Simulation summary

| Crystal | Space group | observed | Method | Bulk modulus K [GPa] |
|---|---|---|---|---|
| RhIr(CN)4 | I4/m | - | r2SCAN+rVV10 | 21 |
| SrPd7ClF15 | R3 | - | DFT-r2SCAN | 99 |
| Lu2S3 | Pnma | - | r2SCAN+rVV10 | 91 |
| MnFe2Hg | P4/nmm | - | DFT-r2SCAN | 93 |
| Sc3ZrC2NHF | R3m | - | DFT-r2SCAN | 153 |
| Y2FeB6 | Pbam | - | DFT-r2SCAN | 198 |
| RbCuZnS2 | I-4m2 | - | r2SCAN+rVV10 | 45 |
| ScTe4 | P4/mcc | - | r2SCAN+rVV10 | 30 |
| TbPt3H | R3m | - | DFT-r2SCAN | 181 |
| Ti3Al5 | C2/m | - | DFT-r2SCAN | 118 |
| Na8(O2)(OH)6 | P-1 | - | r2SCAN+rVV10 | 37 |
| fergusonite LaNbO4 | - | bulk modulus = 111 GPa (high-pressure study to 3.3 GPa) | r2SCAN+rVV10 | 123 |
| KTaTe2 | P6_3/mmc | - | r2SCAN+rVV10 | 52 |
| Li3In4N4 | R3m | - | DFT-r2SCAN | 93 |
| LiAlO2 | Pna2_1 | - | DFT-r2SCAN | 100 |
| Ga2GeO5 | P6/m | - | DFT-r2SCAN | 63 |
| Sr4PdCd3 | P4/mmm | - | r2SCAN+rVV10 | 33 |
| LiAl2O2N | Cmc21 | - | r2SCAN+rVV10 | 132 |
| Ba8Sb5I | I-4 | - | r2SCAN+rVV10 | 29 |
| Sr6Bi3O | Cmc2_1 | - | r2SCAN+rVV10 | 27 |
| Sr2CuSF3 | P4/nmm | - | DFT-r2SCAN | 74 |
| Ag5AlTe4 | P1 | - | r2SCAN+rVV10 | 38 |
| Co5Sn11Ru3Te13 | P-1 | - | DFT-r2SCAN | 81 |
| BaIr3O6 | C2/m | - | DFT-r2SCAN | 106 |